## beta-H2NiO2
DFT (LDA) results
remark: without LO-TO splitting
highest phonon wavenumber at q = 0 (without LO–TO splitting): 3473 cm^-1
observed: highest zone-centre phonon = 3636 cm⁻¹ (beta, brucite type, powder, 300 K, FTIR transmission)